Calculated properties

When half-Heusler BiNiEr is calculated with r²SCAN, the net spin moment is 0.99 μB per atom.
We ran PET-MAD-S 1.6 (machine-learned potential) on CsCl-type RhIn (in the ZrRh lattice) and found that its Voigt–Reuss–Hill shear modulus is 34.80 GPa, its VRH Young's modulus is 93.65 GPa, its C11 is 126.2 GPa, its C12 is 88.52 GPa, its C44 is 52.42 GPa and its Poisson's ratio (Voigt–Reuss–Hill average) is 0.346.
We ran PET-OMAD-S (machine-learned potential) on hexagonal Hf$_{3}$N$_{2}$S$_{3}$ [P$\bar{6}$2m] and found that its lowest ω$_{opt}$(Γ) (< 0 if imaginary) is -161.6 cm⁻¹.
When orthorhombic Ni$_{2}$GeSi [Pmn2$_{1}$] (uniaxially strained by +1.2% along [001]) is calculated with PBE, the density of states N(E) averaged over approximately E$_{F}$ ± 0.2 eV is 0.291 states/eV per atom, the E$_{strain}$ is 0.840 meV per atom and the σ$_{uniaxial}$ (tensile > 0) is 1.674 GPa.
When trigonal CuYTe$_{2}$ [P3m1] (+2.4% (10$\bar{1}$0) biaxial strain) is calculated with PBE, the theoretical smallest direct gap is 1.165 eV.
When cubic lead titanate [Pm$\bar{3}$m] is calculated with optB88-vdW, the Voigt–Reuss–Hill shear modulus is 95.20 GPa, the VRH Young's modulus is 242.1 GPa, the C11 is 288.4 GPa, the C12 is 120.6 GPa and the C44 is 103.6 GPa. In the lab, PbTiO3 (Pm-3m) shows a C11 of 234 GPa (cubic paraelectric, 783 K) and a C44 of 62 GPa (cubic paraelectric, 783 K). In the lab, PbTiO3 (P4mm) shows a Young's modulus of 81 GPa (298 K).
We ran PBEsol on monoclinic AlInSc$_{4}$N$_{6}$ [Cm] and found that its average volume per atom is 11.0 Å^3/atom.
We ran PBE+D3(BJ) on trigonal Sn$_{3}$TiSe$_{8}$ [P$\bar{3}$m1] and found that its lattice parameter a is 3.767 angstrom, its lattice parameter c is 23.82 angstrom, its density ρ is 5.876 g cm⁻³ and its mean nearest-neighbour distance is 2.685 angstrom.
When tetragonal silica [I4/mmm] (at p = 12 GPa) is calculated with non-SCC DFTB (tight binding), the average volume per atom is 15.5 Å^3/atom. As measured, SiO2 (P3221) at ambient pressure has a volume of 12.55 Å³/atom (diffraction).
When Zr2Nb3N5 [I4/mmm] is calculated with AM05, the density of states N(E) averaged over approximately E$_{F}$ ± 0.2 eV is 0.403 states/eV per atom.
We ran PBE+D3(BJ) on monoclinic Ga$_{5}$P$_{3}$As$_{2}$ [Cm] (remark: doubtful) and found that its CBM effective mass is 0.08 mₑ.
We ran SevenNet-l3i5 (machine-learned potential) on rhombohedral Al$_{2}$GaB$_{2}$N$_{5}$ [R3m] (R3m ordering, 12% unlike pairs) and found that its formation enthalpy is -0.81 eV atom⁻¹.